First-principles data

- Cu2HgSnSTe3 (Cm): PET-OMAD-S (machine-learned potential) (remark: without LO-TO splitting) highest zone-center phonon 288 cm-1
- CF4 (C2/c), at 2 GPa: HSE06+D3 (remark: without LO-TO splitting) highest zone-center phonon 1347 cm-1
- GaScB2N4 (I-4m2): DFT (PBEsol) (remark: without LO-TO splitting) highest zone-center phonon 1571 cm-1
- Cu3AgIn5 (I-4m2): PET-OMat-S (machine-learned potential) (remark: without LO-TO splitting) highest zone-center phonon 173 cm-1
- HgCdSTe (R3m), +2% biaxial strain in the (0001) plane, other dimensions held: SG4 (remark: without LO-TO splitting) highest zone-center phonon 247 cm-1
- SrCuMnGe2 (I-4m2): DFT (PBEsol) (remark: without LO-TO splitting) highest zone-center phonon 248 cm-1
- TaNb2Al12 (Cm): PET-OMat-S (machine-learned potential) (remark: without LO-TO splitting) highest zone-center phonon 365 cm-1
- Mg2NiO3 (P-3m1): SevenNet-l3i5 (machine-learned potential) (remark: without LO-TO splitting) highest zone-center phonon 560 cm-1
- C13H16Ru (P-1): HSE06+D3(BJ) (remark: doubtful: the cell isn't fully relaxed; without LO-TO splitting) highest zone-center phonon 3235 cm-1
- ordered NbGa0.5Al1.5 (R-3m): DFT (PBEsol) (remark: without LO-TO splitting) highest zone-center phonon 540 cm-1
- Ti4Co2CuIn4 (P2/m): SevenNet-l3i5 (machine-learned potential) (remark: without LO-TO splitting) highest zone-center phonon 260 cm-1
- BaPdNiAl5 (Imm2): PET-OMat-S (machine-learned potential) (remark: without LO-TO splitting) highest zone-center phonon 409 cm-1
- PSeCl (P21/m): rev-vdW-DF2 (remark: without LO-TO splitting) highest zone-center phonon 376 cm-1
- Ca2MgCo2 (Immm): PET-OMat-S (machine-learned potential) (remark: without LO-TO splitting) highest zone-center phonon 293 cm-1
- Sc4NiPt2Cu (R-3m): PET-OMat-S (machine-learned potential) (remark: without LO-TO splitting) highest zone-center phonon 248 cm-1
- Cu8Al (I4/mmm): GFN1-xTB (tight binding) (remark: without LO-TO splitting) highest zone-center phonon 162 cm-1
- LiN3 (R-3m), +3.38% shear strain between [0001] and [1-100]: DFT (PBEsol) (remark: without LO-TO splitting) highest zone-center phonon 2275 cm-1 [lab value: unstrained LiN3 (C2/m): highest zone-centre phonon = 2092 cm⁻¹ (infrared-active asymmetric azide stretch)]
- SnZnSe2 (P3m1): PET-MAD-S 1.6+D3(BJ) (machine-learned potential) (remark: without LO-TO splitting) highest zone-center phonon 262 cm-1
- Ba4ZrSn2RuO12 (R-3m): MACE-MPA-0+D3(BJ) (machine-learned potential) (remark: without LO-TO splitting) highest zone-center phonon 804 cm-1
- FeCo5Al2 (I4/mmm): MACE-MPA-0 (machine-learned potential) (remark: without LO-TO splitting) highest zone-center phonon 351 cm-1
- CdZn2SeTe2 (P3m1): r2SCAN meta-GGA (remark: without LO-TO splitting) highest zone-center phonon 195 cm-1
- SnB2TiO6 (R-3): MACE-MPA-0 (machine-learned potential) (remark: without LO-TO splitting) highest zone-center phonon 1156 cm-1
- AgLiCdSiSe4 (I-4): PET-OMat-S (machine-learned potential) (remark: without LO-TO splitting) highest zone-center phonon 403 cm-1
- Ca2GeTe4 (P2_1/m): PET-OMat-S (machine-learned potential) (remark: without LO-TO splitting) highest zone-center phonon 230 cm-1
- Ba6Bi3N2 (I4/mmm): MACE-MPA-0 (machine-learned potential) (remark: without LO-TO splitting) highest zone-center phonon 310 cm-1
- ordered PbS0.8Se0.2 (I4/m): PET-OMat-S (machine-learned potential) (remark: without LO-TO splitting) highest zone-center phonon 194 cm-1
- MgCu4P2 (P4_2/mnm): MACE-MPA-0 (machine-learned potential) (remark: without LO-TO splitting) highest zone-center phonon 340 cm-1
- CrNbZn4 (F-43m): PET-OMat-S (machine-learned potential) (remark: without LO-TO splitting) highest zone-center phonon 341 cm-1
- Cd2Zn2SSe3 (R3m): Stillinger-Weber (force field) (remark: without LO-TO splitting) highest zone-center phonon 417 cm-1
- VS2, sheet, on the lattice of TaS2: DFT (PBEsol) (remark: without LO-TO splitting) highest zone-center phonon 370 cm-1
- COTe (R3m), at 2 GPa: r2SCAN+D3(BJ) (remark: without LO-TO splitting) highest zone-center phonon 1960 cm-1
- Ca2FePbO6 (I4/m): CHGNet 0.3.0 (machine-learned potential) (remark: not the ground state; without LO-TO splitting) highest zone-center phonon 608 cm-1